Simulation summary

Compound & Symmetry & System & Method & Remark & Result & experiment \\
\hline
NaLuPo$_2$ & R$\bar{3}$m & +0.8% uniaxial strain along [11-20] & DFT (PBEsol) & without LO-TO splitting & highest optical phonon frequency at Γ 147 1/cm & - \\
LiAgO & F$\bar{4}$3m & - & DFT (PBEsol) & - & calculated VBM–CBM gap 0.0 eV & - \\
HgP$_2$ & P6$_3$/mmc & - & optB88-vdW & - & enthalpy of formation 0.0 eV per atom & - \\
In$_7$As$_2$Sb$_5$ & R3m & - & PET-OMAD-S+D3(BJ) (machine-learned potential) & - & enthalpy of formation 0.0 eV per atom & - \\
Ag$_3$PtCu$_2$Al$_2$ & Fmmm & - & DFT (r2SCAN) & - & volumetric mass density 9.862 g cm⁻³; mean nearest-neighbour distance 2.686 Å; length of lattice vector a 7.328 Å; unit-cell parameter b 7.859 Å; c 8.184 Å; average distance d$_{avg}$ from Pt to the 12 nearest atoms 2.756 Å & - \\
orthorhombic osmium diboride & Pmmn & at 6 GPa & AM05 & - & calculated VBM–CBM gap 0.0 eV & OsB2 (Pmmn) at ambient pressure: band gap = 0 eV (a metal, no gap) \\
calcite CaCO3 & R-3c & +2.25% biaxial strain in the (10-10) plane, other dimensions held & DFT (r2SCAN) & - & strain energy 5.927 meV atom⁻¹; average in-plane normal stress (+ tensile, − compressive) 3.739 GPa & - \\
Ga$_3$N$_2$As & P3m1 & - & mBEEF & - & average DOS within approximately ±0.4 eV of the Fermi level 0.080 states/eV per atom & - \\
ScPt6Zn & P4/mmm & - & DFT (PBEsol) & - & room-temperature resistivity 16 μΩ cm & - \\
HfFeIrGa & F$\bar{4}$3m & - & DFT-LDA & - & enthalpy of formation -0.7 eV per atom & - \\
Zn3InAlS6 & R3 & - & DFT (r2SCAN) & - & volumetric mass density 3.717 g cm⁻³; mean nearest-neighbour distance 2.295 Å; length of lattice vector a 6.627 Å; c 18.69 Å; average distance d$_{avg}$ from S to the 3 nearest atoms 2.349 Å & - \\
anatase-type TaNO & - & - & DFT (r2SCAN) & - & volume per atom 13 A^3/atom & TaNO (P21/c): volume = 10.76 Å³/atom (diffraction) \\
ordered RhCd$_{0.5}$Hg$_{1.5}$ & Cmmm & -3% uniaxial strain along [010] & DFT (PBEsol) & - & lowest ω$_{opt}$(Γ) (< 0 if imaginary) 72.71 1/cm & - \\
2H-elemental silicon & - & +2% biaxial strain in the (11-20) plane & spline MEAM (force field) & - & strain energy 10.51 meV atom⁻¹; average in-plane normal stress (+ tensile, − compressive) 4.039 GPa & - \\
cadmium pyrovanadate & C2/m & - & DFT (r2SCAN) & - & bulk modulus B$_0$ 95 GPa & - \\
ZrRh$_2$Ni & P4/mmm & - & SevenNet-l3i5 (machine-learned potential) & - & Hill-averaged shear modulus G$_H$ 61.08 GPa; aggregate Young's modulus Y (VRH) 165.5 GPa; second-order elastic constant C$_{11}$ 247.7 GPa; second-order elastic constant C$_{12}$ 131.4 GPa; second-order elastic constant C$_{13}$ 169.8 GPa; second-order elastic constant C$_{33}$ 295.0 GPa & - \\